Task: estimate the hybrid DFT (HSE06) result for ordered In0.75Ga0.25Sb (space group I-42m, #121) (+2% [110] uniaxial strain, lateral dimensions fixed).
Answer: computed band gap 0.16 eV

Q: What does mTASK give for Cs3ScF6 (space group Fm-3m, #225) (with the lattice vectors of Cs3TbF6) (remark: doubtful)?
A: The hole mass (harmonic mean over directions) is 5.202 m_e.

Q: What does DFT-PBEsol give for CaN6 (space group Fddd, #70) ((100) biaxial strain, ε = -3.6%) (remark: doubtful)?
A: The hole mass (harmonic mean over directions) is 3.965 m_e.

Q: What does r2SCAN+D3(BJ) give for Sc2OS2 (space group P4/nmm, #129)?
A: The density of states within about 0.2 eV of the Fermi level is 0.141 states/eV per atom, the shear modulus (Hill average) is 34.34 GPa, the Young's modulus (Hill average) is 92.26 GPa, the elastic constant C11 is 198.0 GPa, the elastic constant C12 is 66.00 GPa and the elastic constant C13 is 50.39 GPa.

Task: estimate the hybrid DFT (HSE06) result for tetragonal WB (P = 10 GPa).
Answer: density of states within about 0.2 eV of the Fermi level 0.222 states/eV per atom

Q: What does optB86b-vdW give for YbSe (space group Pm-3m) (on the lattice of PuSe) (remark: without LO-TO splitting)?
A: The highest zone-center phonon is 90 cm⁻¹.

Q: What does DFT (LDA) give for HfCr3C2N2 (space group C2/m, #12)?
A: The density of states within about 0.2 eV of the Fermi level is 0.446 states/eV per atom.

Task: estimate the PET-OMat-S+D3(BJ) (machine-learned potential) result for In3GaTeSe3 (space group R3m, #160).
Answer: lowest optical phonon at the zone centre (negative if imaginary) 19.55 cm⁻¹

Task: estimate the DFT-PBEsol result for AgInTe2 (space group P3m1, #156) (remark: doubtful: the average over energy may be far from the value at the Fermi level itself, and can even change the other way).
Answer: density of states within about 0.2 eV of the Fermi level 0.177 states/eV per atom

Q: What does rVV10 give for CoMnO2F2 (space group Cmmm, #65) (remark: not the ground state)?
A: The lowest optical phonon at the zone centre (negative if imaginary) is -50.53 cm⁻¹.

Q: What does DFT (r2SCAN) give for BaB2O4 (space group R3c, #161) (-2% uniaxial deformation along [0001])?
A: The volume is 13.6 Å³ per atom.
Experimentally, unstrained BaB2O4 (R3c) has a volume of 13.73 Å³/atom (293 K, diffraction).

Q: What does r2SCAN+D4 give for C2F6Hg2O6Se2 (space group P-1, #2) (P = 1.5 GPa) (remark: doubtful)?
A: The hole mass (harmonic mean over directions) is 3.209 m_e.